Crystal & Space group & System & Theory & Result & experiment \\
\hline
Ba$_2$ZnN$_2$ & I4/mmm, No. 139 & - & PBE0@PBE & calculated band-gap energy 1.90 eV & - \\
B2 ScAg & Pm-3m & - & GGA-PBEsol & theoretical density 6.568 g/cm3; mean nearest-neighbor separation 2.928 angstrom; lattice parameter a 3.381 angstrom; avg. NN distance at the Sc site (8 neighbors) 2.928 angstrom & a = 3.412 Å (diffraction) \\
zinc-blende gallium monoarsenide & - & - & GGA-PBE & volume 23.7 Å3/atom & volume = 22.59 Å³/atom (diffraction) \\
lanthanum aluminum germanide & I4$_1$md, No. 109 & - & PET-OMat-S (machine-learned potential) & volume 23.7 Å3/atom & volume = 23.23 Å³/atom (diffraction) \\
BaMg$_2$Sb$_2$ & P$\bar{3}$m1, No. 164 & pressurized to 1.5 GPa & HSE06@PBE & calculated band-gap energy 1.33 eV & - \\
B1 calcium monosulfide & - & pressurized to 1 GPa & GGA-PBE & bulk modulus K 61 GPa & CaS (Fm-3m) at ambient pressure: bulk modulus = 64 GPa \\
delta-TiH2 & Fm-3m & -4.5% biaxial strain in the (001) plane, other dimensions held & r²SCAN & D(E) averaged from about 0.2 eV below to about 0.2 eV above E$_F$ 0.407 states/eV per atom; average Fermi velocity 2.334 10⁵ m/s; directionally averaged bare plasma frequency 3.296 eV; ħω_p,ab 3.313 eV; intraband plasma frequency ω$_p$ (E ∥ c) 3.260 eV; directionally averaged resistivity–mean free path product 12.82 10⁻¹⁶ Ω m² & - \\
potassium lanthanum sulfide & R$\bar{3}$m, No. 166 & - & rSCAN & electron effective mass 0.69 m_0 & - \\